Simulation summary

wurtzite AlSb (P63mc), biaxial ε∥ = -1.2%, (0001) plane by PBE => volume per atom 30 Å^3/atom [observed: unstrained AlSb (F-43m): volume 28.86 Å³/atom (diffraction)]
PtNiSi2 (Pmn21) by PBE => volume per atom 14 Å^3/atom